DFT results

We ran LDA on Mg2AsBr (R-3m, no. 166) ((10-10) in-plane biaxial strain of +1%) and found that its volume is 22.5 Å³ per atom.

We ran GGA-PBE on SrGeCO (P3m1) and found that its volume is 19.8 Å³ per atom.

We ran r²SCAN on TiPbO2Se (P4/mmm, no. 123) and found that its volume is 16.5 Å³ per atom.

We ran MACE-MPA-0 (machine-learned potential) on NiPdCoFe3 (Amm2, no. 38) and found that its volume is 12.3 Å³ per atom.

We ran GGA-PBEsol on Zr5C2N3 (R-3m, no. 166) and found that its volume is 12.2 Å³ per atom.

We ran PET-OMAD-S+D3(BJ) (machine-learned potential) on ordered Hg0.5Zn0.5Se (P3m1, no. 156) (P3m1 site ordering, fraction of unlike pairs = 25%) and found that its volume is 24.6 Å³ per atom.

When HfTaMoSi6 (P2) is calculated with GGA-PBEsol, the volume is 14.4 Å³ per atom.

When PdCo5 (P-3m1, no. 164) is calculated with EAM (force field), the volume is 11.9 Å³ per atom.

We ran PET-OMat-S (machine-learned potential) on Ga2Al2PAs3 (Cm) and found that its volume is 22.9 Å³ per atom.

When MnAs (Pnma, no. 62) is calculated with LDA, the volume is 13.2 Å³ per atom.

When Ga2Al2N3As (P3m1) (-2% uniaxial strain along [11-20]) is calculated with CHGNet 0.3.0 (machine-learned potential), the volume is 13.4 Å³ per atom.

When PbTiBa2O6 (P4/mmm, no. 123) is calculated with GGA-PBEsol, the volume is 14.1 Å³ per atom.

When ZrO2 (Fm-3m) is measured, the volume is 11.34 Å³/atom (diffraction). When cubic ZrO2 is calculated with GGA-PBE, the volume is 11.2 Å³ per atom.

As measured, Ti (P63/mmc) has a volume of 17.64 Å³/atom (diffraction). We ran GGA-PBEsol on omega-phase Ti and found that its volume is 16.4 Å³ per atom.

In experiments on unstrained ZrBaO3 (Pm-3m), the volume is 14.73 Å³/atom (diffraction). We ran rigid-ion Morse (force field) on cubic perovskite ZrBaO3 (under uniaxial strain of -2.4% in the [110] direction) and found that its volume is 14.6 Å³ per atom.

We ran GGA-PBEsol on ordered NbAs0.5P0.5 (Cm, no. 8) (under uniaxial strain of +2% in the [001] direction) and found that its volume is 16.4 Å³ per atom.

We ran PET-OMat-S (machine-learned potential) on SnSi4C5 (I-4m2) (at 5 GPa) and found that its volume is 11.2 Å³ per atom.

In experiments on unstrained Nb5N6 (P63/mcm), the volume is 11.02 Å³/atom (diffraction). When Nb5N6 (P63/mcm, no. 193) ((10-10) in-plane biaxial strain of -1.6%) is calculated with GGA-PBE, the volume is 10.9 Å³ per atom.

When MgSnO3 (C2/m) is calculated with GGA-PBEsol, the volume is 12.3 Å³ per atom.

When Zn2MgO3 (P63mc, no. 186) is calculated with PW91, the volume is 12.2 Å³ per atom.

We ran GGA-PBEsol on PbAl2ZrO6 (I-42m) and found that its volume is 10.3 Å³ per atom.

We ran GGA-PBEsol on Zr3Al3C5 (P63/mmc) and found that its volume is 12.0 Å³ per atom.

When NbP (P-6m2, no. 187) is calculated with SevenNet-l3i5 (machine-learned potential), the volume is 16.1 Å³ per atom.

In experiments on Al (Fm-3m), the volume is 16.60 Å³/atom (diffraction). We ran GGA-PBEsol on hexagonal close-packed Al (hcp (A3) input geometry) and found that its volume is 16.3 Å³ per atom.